an estimate of Ce³⁺'s light (r²SCAN+U ΔSCF and a learned potential's force constants) gives NaLiGd2Mg2Si2O8F4 (I41/acd) a Ce(III) luminescence Stokes shift (est.) of 0.35 eV and an est. emission FWHM per band (Ce³⁺ doublet, 300 K) of 251 meV.